r²SCAN predicts that the point defect Cu_i in Al4 C4 Zr1 (#164) has a binding energy of an extra copper atom to the host lattice of -1.63 eV, a V(host + one Cu atom) − V(host) of 7.6 Å^3 and a difference in total cell magnetic moment (with minus without one interstitial Cu atom) of 0.00 μ_B. HSE06+D3 gives Bi2 Ge2 Te5 (#164) a magnetic moment of 0.00 μ_B/atom. r²SCAN predicts that SnTaS2 (P63/mmc) has a D_calc of 7.19 g/cm^3, an energy above the convex hull of competing phases of 2 meV/atom, an atomisation energy per atom of 5.23 eV atom⁻¹ and a total DOS at the Fermi energy of 0.25 per eV per atom. Experiment gives it a density of 7.31 g/cm³ (density from cell, neutron powder diffraction). LDA predicts that Al1 N12 Ta11 (#155) has a modulus of elasticity in shear of 240 GPa and a modulus of elasticity of 589 GPa. r²SCAN gives the Ba1 Li2 Se4 Si1 (100) surface (#121) an ionization potential (IP) of 6.05 eV. the study of a defect (r2SCAN, against HSE06's band edges) predicts that the point defect Se_i in monoclinic Y2MoO6 has a mid-gap defect formation energy in the most favourable chemical-potential limit of 3.88 eV and an interstitial formation energy at mid-gap (elemental reference) of 3.88 eV. HSE06 with spin-orbit coupling predicts that rock-salt yttrium monobismuthide (#225) has a calculated band gap of 0.00 eV. Experimentally, it has a band gap of 0 eV (metallic, no gap). r²SCAN predicts that the Mg2 Nb2 Ni1 O8 (100) surface (#15) has an E_surf of 1.11 J m-2. r²SCAN predicts that Ba3 Mg1 O8 Pb2 (#6) has a D_calc of 6.95 g/cm^3, an energy above the convex hull of competing phases of 138 meV/atom and an atomisation energy per atom of 4.64 eV atom⁻¹. r²SCAN gives C4 Ta5 Ti1 (#12) a D_calc of 13.15 g/cm^3, an energy above the convex hull of competing phases of 77 meV/atom, an atomisation energy per atom of 8.20 eV atom⁻¹ and a total DOS at the Fermi energy of 0.30 per eV per atom. r2SCAN+U predicts that Li2NiMn(PO4)2 (P21/m) has a magnetic moment of 0.00 μ_B/atom. r2SCAN+rVV10 gives the Ag2 Se3 Sn1 (111) surface (#9) (remark: perhaps lowered by a distortion) an E_surf of 0.46 J m-2. harmonic phonons (r2SCAN, with PBEsol's Born charges) predicts that Gd2Hf2O7 (gadolinium hafnate) (#227) has a softest optical mode frequency at the Γ point (r2SCAN, negative for an unstable mode) of 35 cm⁻¹, a highest optical phonon frequency at the Gamma point calculated with r2SCAN without LO/TO splitting of 790 cm⁻¹, a r2SCAN minimum phonon frequency ω_min over cell-doubling modes (< 0 if imaginary) of 36 cm⁻¹, a r²SCAN minimum phonon frequency (negative if imaginary, otherwise set to 0) of 0 cm⁻¹, a phonon cutoff frequency from r2SCAN of 794 cm⁻¹ and an average phonon frequency (r2SCAN) of 315 cm⁻¹. As measured, it has a highest zone-centre phonon of 767 cm⁻¹ (powder, Raman). r²SCAN gives the B6 Hf3 Nb2 (081) surface (#65) an electron work function of 4.41 eV. B3LYP predicts that As8 B1 In3 O32 Y4 (#121) has a volume of 13.2 A^3/atom. r²SCAN gives Co1 Ni4 Y1 (#65) a D_calc of 7.88 g/cm^3, an energy above the convex hull of competing phases of 18 meV/atom, an atomisation energy per atom of 4.82 eV atom⁻¹ and a total DOS at the Fermi energy of 0.72 per eV per atom. r²SCAN predicts that the (310) surface of AgAl2 (I4/mcm) has an E_surf of 0.63 J m-2. r²SCAN gives Hf2 Pd1 Sb3 (#115) a bulk modulus of 110 GPa. r2SCAN+U gives Fe2 O18 Se6 Sr3 (#167) a maximum on-site magnetic moment of 4.05 μ_B, a μ_0M_s of 0.00 T and a FM stabilisation energy against the most favourable competing order of -5 meV per magnetic atom. r2SCAN+U predicts that the (100) surface of IrV3O9 (C2/c) has an adsorption energy of H2O at a cation site of -1.23 eV, an adsorption energy of NH3 at a cation site of -1.29 eV and a relative energy of adsorption ΔE_ad(H2O) − ΔE_ad(NH3) at a surface metal or metalloid ion of 0.06 eV. PBE0 gives K4Sn2Si3O12 (R-3c) a formation energy per atom of -2.28 eV atom⁻¹. the study of a defect (r2SCAN, against HSE06's band edges) predicts that interstitial Al in beta-Ga2O3 (C2/m) has a mid-gap defect formation energy in the most favourable chemical-potential limit of 0.20 eV and an interstitial formation energy at mid-gap (elemental reference) of -3.03 eV. r²SCAN gives Nb2 Re1 Ta3 (#65) a degree of elongation of the equilibrium particle shape of 1.01, a flatness of the Wulff construction of 1.007, a mean surface energy of the equilibrium morphology of 2.74 J m-2, a nanoparticle formation energy (size 5 nm) of 0.190 eV atom⁻¹ and a sphericity Ψ of the equilibrium particle shape of 0.95. RPBE predicts that the (0001) surface of MnNb3S6 (P6322) has a N adsorption energy (RPBE) of 1.03 eV. r²SCAN gives Al1 Be2 Ru2 (#139) (remark: the magnetic order is undecided) a maximum on-site magnetic moment of 0.15 μ_B, a μ_0M_s of 0.00 T, an absolute spin polarisation at the Fermi level of 0.00 % and a FM stabilisation energy against the most favourable competing order of -1 meV per magnetic atom. r²SCAN gives F4 Se1 Tb2 (#166) a D_calc of 7.78 g/cm^3 and an energy above the convex hull of competing phases of 11 meV/atom. HSE06, as a correction to r2SCAN+rVV10 predicts that the (010) surface of ZnHfN2 (Pna21) (atoms: as cut) has an ionization energy (HSE06) of 5.05 eV and an EA (HSE06) of 1.34 eV. r²SCAN predicts that B2 Ta1 W1 (#38) has a D_calc of 14.91 g/cm^3, an energy above the convex hull of competing phases of -7 meV/atom, an atomisation energy per atom of 7.72 eV atom⁻¹ and a total DOS at the Fermi energy of 0.33 per eV per atom. PBE0 gives SrTeO4 (strontium tellurate) (#60) a calculated band gap of 5.19 eV. r²SCAN gives Ce1 Mn1 Si1 (#129) a volume of 21.0 A^3/atom. r²SCAN predicts that the (010) surface of ZrBi (Cmcm) has an E_surf of 0.68 J m-2. r2SCAN+rVV10 gives delta-gallium monoselenide (#186) a magnetic moment of 0.00 μ_B/atom.